Computed values

AM05 run on tetragonal CsNa2CuS2 [I4mm, tetragonal], neutral V_Cu, 30-atom supercell finished: theoretical largest gap near EF = 2.272 eV, theoretical E_gap (HOMO-LUMO) = 0.000 eV
r²SCAN run on monoclinic Ca3LaPt8 [Cm, monoclinic], Y_Ca (next to 4 Ca and 12 Pt), sublattice concentration 1/9 finished: unit-cell parameter a = 9.420 Å, lattice constant b = 5.441 Å, c = 9.431 Å, ⟨dNN⟩ (dopant site, 16-fold coordination) = 3.205 Å, relative change in volume per atom = -0.060 %
PBEsol run on orthorhombic NbRh [Pmma, orthorhombic], In_Rh (site 1 of 2), sublattice concentration 1/12 finished: density of states within about 0.4 eV of the Fermi energy = 0.838 states/eV per atom
LDA run on FeB-type ZrGe, (001) surface plane, t_film = 5.4 Å (remark: doubtful: it includes the strain energy of another functional's geometry) finished: specific surface energy = 1.60 J/m^2
r²SCAN run on Cu2GaAlTe4 [I-42m], Cd substituting for Cu, 1 in 8 finished: theoretical largest gap near EF = 0.438 eV, theoretical E_gap (HOMO-LUMO) = 0.000 eV [experimental value: Cu2GaAlTe4 (alloy, I-42d): band gap 1.45 eV (nanostructure)]
HSE06 run on tetragonal BaGaAlTe4 [P4/nbm, tetragonal], (100) surface plane, t_film = 16.8 Å finished: theoretical minimum direct energy gap = 2.067 eV
HSE06 run on MgIn2Se4 [P-42m], neutral In vacancy, 28-atom cell finished: theoretical largest gap near EF = 1.377 eV, theoretical E_gap (HOMO-LUMO) = 0.000 eV, M_tot per cell = 1 μB, max. atomic spin moment ms = 0.130 μB
TM run on ScVF6 [Fm-3m], neutral Sc-on-V antisite, 32-atom cell finished: spin polarization near EF = 100 %, M_tot per cell = 5.997 μB, max. atomic spin moment ms = 1.827 μB